| compound | space group | case | experiment | theory | remark | result |
|---|---|---|---|---|---|---|
| NaVSi2O6 | C2/c | - | - | optB86b-vdW | - | V spin moment 1.49 μ_B |
| monoclinic K3SmAs2S8 | C2/c | - | volume = 27.49 Å³/atom (220 K, diffraction) | r2SCAN-L | - | volume per atom 27.8 Å³ per atom |
| orthorhombic KIn(TeO3)2 | Pnma | - | volume = 16.01 Å³/atom (298 K, diffraction) | vdW-DF-cx | - | volume per atom 15.7 Å³ per atom |
| ThSi2 | P6/mmm | - | formation enthalpy = -0.6015 eV/atom (hexagonal, 298 K) | PBEsol | - | heat of formation -0.68 eV atom⁻¹ |
| trigonal SrCd2Sb2 | P-3m1 | lattice parameters and atomic positions from r2SCAN+rVV10 | - | r2SCANh | - | theoretical E_g^dir 0.82 eV |
| YAl2 | Fd-3m | - | formation enthalpy = -160.4 kJ/mol (Calvet calorimetry) | revTPSS | - | heat of formation -0.56 eV atom⁻¹ |
| α-CuInSe2 | - | - | formation enthalpy = -200 kJ/mol | optB86b-vdW | - | heat of formation -0.40 eV atom⁻¹ |
| B1 GdAs | - | - | a = 5.854 Å | HSE06+D3 | - | cell length a 5.785 Å |
| CsCl-type TlBr | Pm-3m | - | bulk modulus = 22.5 GPa (298 K, adiabatic) | revTPSS | - | K_0 24 GPa |
| KPb2Cl5 | P21/c | - | band gap = 4.79 eV (monoclinic) | BEEF-vdW | - | theoretical E_g^dir 3.84 eV |
| pyrochlore Nd2Zr2O7 | - | - | - | optB86b-vdW | without LO-TO splitting | top zone-centre optical mode 740 1/cm |
| CaTi2O4-type MgCr2O4 | - | - | MgCr2O4 (Fd-3m): formation enthalpy = -426.3 kcal/mol, or -2.641 eV/atom (298 K) | vdW-DF2 | - | heat of formation -2.48 eV atom⁻¹ |
| antifluorite Be2B | Fm-3m | - | - | revPBE | - | c33 256 GPa; c44 132 GPa; c66 132 GPa |
| trigonal Cs3Bi2Br9 | P-3m1 | lattice parameters and atomic positions from r2SCAN+rVV10 | band gap = 2.5 eV | r2SCANh | - | theoretical E_g^dir 3.28 eV |
| trigonal Cr2N | P-31m | - | band gap = 0 eV (metallic, no gap) | PBE+U | - | theoretical VBM–CBM gap 0.00 eV |
| Ir | - | - | C44 = 256 GPa (single crystal, 300 K) | revPBE+D3 | - | c33 650 GPa; c44 297 GPa; c66 297 GPa |
| ZrAu2 | I4/mmm | - | a = 3.53 Å (MoSi2 type) | SCAN | - | cell length a 3.560 Å; c-axis length 8.704 Å |
| trigonal SrBi2O6 | P-31m | - | a = 5.541, c = 5.34 Å (diffraction) | BEEF-vdW | - | cell length a 5.674 Å; c-axis length 5.460 Å |
| Ir2S3 | Pbcn | - | formation enthalpy = -58.4 kcal/mol, or -0.506 eV/atom (298 K) | r2SCAN+D4 | - | heat of formation -0.53 eV atom⁻¹ |
| orthorhombic LaNi | Cmcm | - | formation enthalpy = -49.6 kJ/mol (CrB type) | PET-OMATPES (a learned potential that was trained on r2SCAN), at its own relaxed structure and not DFT's | - | heat of formation -0.28 eV atom⁻¹ |
| CoTa2O6 | P42/mnm | - | volume = 11.43 Å³/atom (diffraction) | RPBE | - | volume per atom 12.0 Å³ per atom |
| B20 OsSi | - | - | formation enthalpy = -65.2 kJ/mol (298 K) | optB88-vdW | - | heat of formation -0.25 eV atom⁻¹ |
| anatase TiO2 | I41/amd | - | highest zone-centre phonon = 639 cm⁻¹ (anatase, powder, Raman) | SCAN | without LO-TO splitting | top zone-centre optical mode 634 1/cm |
| zinc-blende CdS | F-43m | - | CdS (wurtzite, P63mc): bulk modulus = 62.6 GPa | AM05 | - | K_0 58 GPa |
| MgCu2-type ZrZn2 | - | - | a = 7.396 Å (C15 Cu2Mg type) | PBE0 | - | cell length a 7.394 Å |
| hexagonal close-packed Mg | - | - | bulk modulus = 35 GPa (hcp, 298 K) | RPBE | - | K_0 34 GPa |
| orthorhombic Cr2SiO4 | Fddd | - | a = 5.7, b = 9.585, c = 11.165 Å (diffraction, on the paper's own axes) | MS2 | - | cell length a 5.679 Å; length of lattice vector b 9.645 Å; c-axis length 11.078 Å |
| trigonal CsTa3O6(SeO3)2 | P-3m1 | - | volume = 15.47 Å³/atom (293 K, diffraction) | RPBE | - | volume per atom 17.4 Å³ per atom |
| inverse Heusler Fe2CoSi | - | - | - | rev-vdW-DF2 | - | volume per atom 10.8 Å³ per atom |
| hexagonal CrSi2 | - | - | formation enthalpy = -80 kJ/mol (298 K) | BLYP | - | heat of formation 0.03 eV atom⁻¹ |
| orthorhombic GdFeO3 | Pnma | - | - | r2SCAN+D3, with HSE06's ε∞ | - | ε_s 29.6 |
| L12 Ni3Si | - | - | a = 3.5 Å (L1_2) | RPBE | - | cell length a 3.533 Å |